PBEsol gives CdHgZnSe3 (space group Cm) a volume of 26.3 Å³ per atom.
r²SCAN+rVV10 gives Hf2ZrTi3N6 (space group C2/m) (at 12 GPa) a volume of 10.2 Å³ per atom.
r2SCAN gives LaScAuSi2 (space group I-4m2) a volume of 20.7 Å³ per atom.
r²SCAN+SOC gives Pd₄Au (space group C2/m, #12) a volume of 15.4 Å³ per atom.
HSE06 gives Cr₄C₅ (space group I4/m, #87) a volume of 8.4 Å³ per atom.
r²SCAN+rVV10 gives SrLaAuSTe2 (space group Cmcm) (+0.8% biaxial strain in the (001) plane) a volume of 29.2 Å³ per atom.
HSE06 gives Ga₄AlN₂As₃ (space group R3m, #160) a volume of 17.9 Å³ per atom.
PBEsol gives Mg₂TeF₂ (space group I4/mmm, #139) a volume of 15.3 Å³ per atom.
r²SCAN+D4+SOC predicts that AuIn₃As₂Te₂ (space group P-4m2, #115) (at 6 gigapascals) has a volume of 27.9 Å³ per atom.
TM predicts that MgCu₃B (space group Amm2, #38) has a volume of 12.2 Å³ per atom.
r2SCAN gives MgBeGe₂As₄ (space group I-4, #82) a volume of 22.2 Å³ per atom.
PBEsol predicts that Zr₈Co₂NiPd (space group P422, #89) has a volume of 18.1 Å³ per atom.
CHGNet 0.3.0 (machine-learned potential) predicts that WC-type zirconium monotelluride (+1.5% uniaxial strain parallel to [11-20]) (remark: doubtful: it relaxed to a cell whose proportions differ from the given one's by over 8%) has a volume of 24.4 Å³ per atom. As measured, unstrained ZrTe (P-6m2) has a volume of 23.63 Å³/atom (diffraction).
SG4 predicts that ScBiAl₂O₆ (space group R3, #146) has a volume of 10.3 Å³ per atom.
HSE06 gives rhombohedral Bi (space group R-3m) a volume of 36.1 Å³ per atom. Experiment gives it a volume of 34.99 Å³/atom (4 K, diffraction).
PET-OMat-S (machine-learned potential) gives Na₂AsPS₄ (space group P1, #1) a volume of 24.7 Å³ per atom.
BLYP predicts that Ag₃SO₄F (space group P-43m, #215) has a volume of 15.3 Å³ per atom.
PBEsol gives LaBiGa₂O₆ (space group Imm2, #44) a volume of 11.7 Å³ per atom.
r²SCAN+SOC gives NbV₂N (space group C2/m, #12) a volume of 12.4 Å³ per atom.
PBEsol gives Cd3SSeTe (space group P3m1) a volume of 28.8 Å³ per atom.
r2SCAN gives Cd₃ZnO₄ (space group R3m, #160) a volume of 15.1 Å³ per atom.
PET-OMAD-S (machine-learned potential) predicts that SnSi5C6 (space group P3m1) has a volume of 11.2 Å³ per atom.
MACE-MPA-0+D3(BJ) (machine-learned potential) gives barium indium tantalate (Ba₂InTaO₆) (space group Fm-3m, #225) a volume of 14.5 Å³ per atom.
SevenNet-0 (machine-learned potential) predicts that TaFeNiAl (space group I-4m2, #119) has a volume of 13.2 Å³ per atom.